Calculated properties

r²SCAN predicts that VRh (P4/mmm) has a volume of 13 Å³ per atom. In the lab, it shows a volume of 13.58 Å³/atom (diffraction).

r2SCAN+D3(BJ) gives MoSe₂ (P-6m2) (P = 1 GPa) an onset of strong absorption (10 per μm) of 1.773 eV, a reflectance at 589 nm of 41.00 %, a refractive index at 589 nm of 4.466, an extinction coefficient at 589 nm of 0.634, a refractive index at 193 nm of 1.472 and an extinction coefficient at 193 nm of 2.426. In the lab, MoSe2 (2H, P63/mmc) at ambient pressure shows a refractive index of 4.8 (at 630 nm, Kramers-Kronig reflectivity).

r²SCAN predicts that Pb2HfNbO6 (P4/mmm) (P4/mmm order with 33% unlike pairs) has a density of 9.438 g/cm³ and a mean distance to the nearest neighbour of 2.206 Å.

GGA-PBEsol predicts that CsCl-type AgSc ((001) in-plane biaxial strain of +1%) has a density of states within about 0.2 eV of the Fermi level of 0.866 states/eV per atom, a mean Fermi velocity of 4.299 10⁵ m/s, an energy relative to the unstrained cell of 0.529 meV/atom and a mean in-plane stress, positive in tension of 0.715 GPa.

HSE predicts that MgCoAl4O8 (F-43m) has a calculated band gap of 5.1 eV.

GGA-PBEsol predicts that Au₄TeSeS₆ (P1) has a mean electron mass of 0.94 electron masses.

GGA-PBEsol gives TiMoIr₄Ag₂ (P-4m2) a volume of 15 Å³ per atom.

GW (G₀W₀@r2SCAN) predicts that Cd₃HgTe₄ (Fmm2) has a calculated band gap of 1.1 eV. In the lab, Cd0.75Hg0.25Te (alloy, F-43m) shows an optical gap of 1.15 eV (film, electrodeposited as x = 0.72, annealed at 300 C with Hg loss, optical absorption).

r²SCAN predicts that CaLa2O4 (Fd-3m) has an energy of formation of -3.4 eV per atom.

LDA predicts that NbAu₂ (P6/mmm) ((11-20) in-plane biaxial strain of -4.5%) has a density of states within about 0.2 eV of the Fermi level of 0.326 states/eV per atom.

r²SCAN predicts that thortveitite-type In₂Si₂O₇ ((010) in-plane biaxial strain of -3%) has an energy relative to the unstrained cell of 18.80 meV/atom and a mean in-plane stress, positive in tension of -8.062 GPa.

GGA-PBEsol gives Y₂MnNi₄As₃ (P-4m2) a net moment of 0.4 μB per atom.

mBEEF predicts that K2NiF4-type Ca₂GeO₄ (+1.5% uniaxial deformation along [110], cell otherwise fixed) has a calculated smallest direct gap of 4.264 eV.

OFR2 gives Ti₃Ni₄ (I4/mmm) a density of states within about 0.2 eV of the Fermi level of 1.045 states/eV per atom.

LDA predicts that GeSiO₄ (Pmmm) (remark: doubtful: it includes the strain energy of another functional's geometry) has an energy of formation of -2.5 eV per atom.

r²SCAN predicts that CSi₅ (R32) has a volume of 16 Å³ per atom.